## monoclinic Ni₄Ag₃In₃ [P2/m]
MACE-MPA-0 (machine-learned potential) results
lowest optical phonon at the zone centre (negative if imaginary): 47.32 cm⁻¹

## scheelite-type SrZnF₄
hybrid DFT (HSE06) results
theoretical smallest direct gap: 7.568 eV

## Fe2TeSeS2 [Pm], +1% biaxial strain in the (100) plane
DFT (r2SCAN) results
theoretical band gap: 0.0 eV

## carbon dioxide-III [Cmce], +2.25% biaxial strain parallel to (010)
r²SCAN+D3(BJ) results
lowest optical phonon at the zone centre (negative if imaginary): 50.61 cm⁻¹

## monoclinic AsFCl₂ [Cm]
rev-vdW-DF2 results
lattice constant a: 6.039 Å
lattice constant b: 10.74 Å
lattice constant c: 4.243 Å
density: 2.682 g/cm³
mean distance to the nearest neighbour: 2.029 Å
β of the conventional cell: 132.1 °

## monoclinic Cu₄Pb₂SeSTe₄ [Cm]
PET-OMAD-S (machine-learned potential) results
bulk modulus: 50 GPa

## trigonal Pt₂Ni₃Pb₄ [P3m1]
DFT (r2SCAN) results
density of states within about 0.2 eV of the Fermi level: 0.504 states/eV per atom

## trigonal Ga₃PAsSb [P3m1], uniaxial strain ∥ [0001]: -2%
DFT (r2SCAN) results
energy relative to the unstrained cell: 4.155 meV/atom
uniaxial stress, positive in tension: -2.726 GPa

## Ga5NAs3P [R3m]
DFT (r2SCAN) results
density of states within about 0.2 eV of the Fermi level: 0.054 states/eV per atom

## Na2CoSe2 [Ibam], spins up-up-down
DFT (r2SCAN) results
net magnetic moment: 0.2 μB/atom

## face-centered cubic rhodium metal, -2% biaxial strain parallel to (110)
DFT (r2SCAN) results
volume: 13 Å³/atom
lab value: unstrained Rh (Fm-3m): volume = 13.75 Å³/atom (diffraction)

## orthorhombic AlBN₂ [Pmma]
DFT (r2SCAN) results
mean electron effective mass: 0.47 m_e

## orthorhombic CFC-13 [Cmc2₁], under 4.5 GPa pressure
rVV10 results
theoretical smallest direct gap: 6.308 eV

## orthorhombic CuZn₅ [Cmmm]
MACE-MPA-0 (machine-learned potential) results
formation energy: 0.0 eV/atom

## cubic CdSc₂O₄ [Fd3̄m], under 4 GPa pressure
GW (G0W0@PBE) results
theoretical smallest direct gap: 4.404 eV

## tetragonal CeAu₂Ga₂ [I4/mmm]
DFT (PBEsol) results
spin polarisation near the Fermi level: 62.68 %
largest spin moment on one atom: 0.714 μB